According to HSE06@PBE, Cs3KAg2Sb2 in Pm has a calculated energy gap of 1.63 eV.
According to r2SCAN, rhombohedral GeSb2Se4 in R-3m, no. 166 has a ρ of 6.170 g/cc, a mean NN distance of 2.770 Å, a lattice constant a of 3.944 Å, a unit cell dimension c of 37.88 Å and an average of the 6 shortest interatomic distances from the Se site of 2.906 Å.
According to SevenNet-0 (machine-learned potential), orthorhombic C3Si7 in Imm2, no. 44 has a Voigt–Reuss–Hill shear modulus of 54.51 GPa and a VRH Young's modulus of 144.1 GPa.
At the PBE level, tetragonal Mo8CoSi2Sb4 in I-42m, no. 121 shows an enthalpy of formation of 0.00 eV/atom.
At the PBE+D3(BJ) level, In6Ga2Se5S3 in Pm shows a lattice constant a of 6.766 Å, a unit-cell parameter b of 3.896 Å, a unit cell dimension c of 16.44 Å, a ρ of 5.056 g/cc, a mean NN distance of 2.522 Å and an angle between the a and c axes of the conventional cell of 90.63 °.
According to GFN1-xTB (tight binding), monoclinic Co3Ni5Si8 in Pm, no. 6 (+1% uniaxial strain parallel to [001]) has an E_strain of 0.433 meV/atom and a stress along the uniaxial loading direction (positive for tension) of 1.078 GPa.
Experiment gives unstrained ZnIn2Se4 (phase not stated) a smallest direct gap of 2.0 eV. According to revPBE, orthorhombic ZnIn2Se4 in Aem2, no. 39 (biaxial ε_∥ = +1.2%, (001) plane) has a calculated smallest direct gap of 1.091 eV.
According to LDA, hexagonal NbReSi in P-62m, no. 189 has an electronic DOS in a window of about ±0.2 eV centered on the Fermi energy of 0.704 states/eV per atom.
At the PBEsol level, Sc3InN4 in I4/mmm shows a calculated smallest direct gap of 0.629 eV.
At the PBEsol level, trigonal GaAl3As4 in P-3m1, no. 164 (biaxial ε_∥ = -3.6%, (11-20) plane) shows an electronic DOS in a window of about ±0.2 eV centered on the Fermi energy of 0.285 states/eV per atom, an E_strain of 20.54 meV/atom and a mean in-plane stress (negative in compression) of -5.040 GPa.
Measurements on AlSb (zincblende, F-43m) find a formation enthalpy of -50.4 kJ/mol (298.15 K). According to PBEsol, wurtzite AlSb (optimized starting from the Cmc2_1 phase) has an enthalpy of formation of -0.11 eV/atom.
In experiments on unstrained Mo (Im-3m), the volume is 15.59 Å³/atom (diffraction). At the MEAM (force field) level, cubic Mo in Im-3m, no. 229 (biaxial ε_∥ = +0.8%, (001) plane) shows a volume of 15.7 A^3/atom.